Computed values

GeBi₄Te₇ (space group P3̄m1) was studied in HSE06@PBE, where its calculated bandgap equals 0.66 eV. Experiment gives it a band gap of 0.22 eV (0 K, intrinsic conductivity against temperature). Ti₂SiGe (space group Pmmm) (15 GPa) was studied in DFT-PBE, where its calculated bandgap equals 0.00 eV. Within DFT-r2SCAN, Cs₂Ag₄Cl₄IBr (space group Pm) is found to have a calculated bandgap of 2.63 eV. Within DFT-PBEsol, Ru2FeSn (space group Fm-3m) (+2.4% biaxial strain in the (001) plane, other dimensions held) is found to have a calculated bandgap of 0.00 eV. Within rev-vdW-DF2, Ge₂As₂Te₅ (space group P3̄m1) (uniaxially strained by +1% along [112̄0]) (remark: doubtful: the k-points may have missed a band edge, or a crossing of bands) is found to have a calculated bandgap of 0.29 eV. Si₂GeSn (space group P4̄m2) (biaxial ε_∥ = +0.5%, (110) plane) was studied in DFT (LDA) (remark: doubtful: the gap is so narrow that the bands may be crossed or inverted), where its calculated bandgap equals 0.08 eV. the indium gallium aluminum phosphide In₂GaAlP₄ (space group R3m) (2 GPa) was studied in r²SCANh, where its calculated bandgap equals 1.87 eV. In experiments on Al0.25Ga0.25In0.5P (alloy, F-43m) at ambient pressure, the band gap is 2.25 eV (disordered alloy, at direct-indirect crossover composition). Mg₃GeO₄ (space group Cm) (9 GPa) was studied in rev-vdW-DF2, where its calculated bandgap equals 2.35 eV. Within DFT-PBEsol, SrPbSn2O6 (space group I-42m) is found to have a calculated bandgap of 1.53 eV. Within DFT-HSE06, cubic BaTiO3 (space group Pm-3m) is found to have a calculated bandgap of 3.20 eV. As measured, BaTiO3 (Pm-3m) has a band gap of 3.41 eV (thermal gap from high-temperature equilibrium conductivity (above 600 C), conductivity minimum vs PO2). Within LAK, ZrCuPb2 (space group P4/nmm) is found to have a calculated bandgap of 0.00 eV. Within PBE0, anticotunnite Na₂S is found to have a calculated bandgap of 3.84 eV. Within DFT (LDA), WMoSeTe₃ (space group P3m1) is found to have a calculated bandgap of 0.62 eV. cubic CsPbBr₃ (space group Pm3̄m) was studied in DFT-HSE06, where its calculated bandgap equals 2.41 eV. Within DFT-PBEsol, Al4PAs2Sb (space group Pmm2) (+1% uniaxial strain along [001], other dimensions held) is found to have a calculated bandgap of 0.81 eV. ScGa2Al2N5 (space group P1) was studied in DFT-HSE06, where its calculated bandgap equals 3.22 eV. A sheet of InGe2SbS5 was studied in DFT-HSE06, where its calculated bandgap equals 1.19 eV. Within DFT-PBEsol, Cu₄Mn₄PAs₃ (space group Amm2) (biaxial ε_∥ = +1%, (001) plane) (remark: not the ground state) is found to have a calculated bandgap of 0.00 eV. NaMnAsO4 (space group Pnma) was studied in HSEsol (remark: not the ground state), where its calculated bandgap equals 2.93 eV. GeSi₇ (space group P4̄m2) (biaxial ε_∥ = -1%, (001) plane) was studied in GW (G0W0 from PBE), where its calculated bandgap equals 0.91 eV. the scandium aluminum gallium nitride Sc₄AlGaN₆ (space group C2/m) was studied in PBEsol0, where its calculated bandgap equals 2.43 eV. the tungsten molybdenum carbide WMoC (space group R3m) was studied in optB88-vdW, where its calculated bandgap equals 0.00 eV. Within GW (G0W0 from PBEsol), halite (NaCl) (uniaxially strained by +2% along [001]) is found to have a calculated bandgap of 7.93 eV. In experiments on unstrained NaCl (Fm-3m), the optical gap is 7.9 eV (lowest absorption peak). Ge₂HfTiO₆ (space group Fm3̄m) (in the Sn₂HfTiO₆ lattice) was studied in DFT-HSE06, where its calculated bandgap equals 2.76 eV.